- Mg3N2 (P-3m1), -1.5% biaxial strain in the (11-20) plane: HSE06 theoretical direct gap Eg,dir 2.950 eV, hole conductivity effective mass (directional harmonic mean) 0.483 m0, strain energy per atom 3.485 meV per atom, half-trace of the in-plane stress tensor (compression negative) -3.321 GPa [experiment: unstrained Mg3N2 (anti-bixbyite, Ia-3): band gap 2.8 eV]
- C4H8N2O3 (P21, no. 4): HSE06+D3 theoretical band gap Eg 6.0 eV [experiment: optical gap 4.95 eV (powder, 300 K, optical absorption onset)]
- C7H6N4Se3 (P-1, no. 2), in the C7H6N4S3 lattice: rVV10 hole conductivity effective mass (directional harmonic mean) 2.200 m0
- TaIrCo4 (F-43m, no. 216): GGA-PBEsol density of states within about 0.2 eV of the Fermi energy 1.627 states/eV per atom, DOS spin polarization near EF -57.83 %, largest atomic spin magnetic moment 1.317 μB
- Hf2SnS5Se (P3m1, no. 156), +3% biaxial strain parallel to (0001), zero out-of-plane strain: HSE06+D3 mean nearest-neighbour distance 2.582 Å, min. Se–1NN distance 2.678 Å, largest Se–ligand distance in the first coordination shell 2.678 Å
- AgNi2VS4 (P-42m, no. 111), +2% biaxial strain parallel to (001), zero out-of-plane strain: v2-sregTM (remark: doubtful: the average over energy may be far from the value at the Fermi level itself, and can even change the other way) density of states within about 0.2 eV of the Fermi energy 0.577 states/eV per atom
- TaNb2WCo8 (P3m1, no. 156): MACE-MPA-0 (machine-learned potential) K0 224 GPa
- NaAlSiO4 (I-4, no. 82): GGA-PBEsol (remark: without LO-TO splitting) maximum zone-center phonon frequency (no LO-TO splitting) 962 1/cm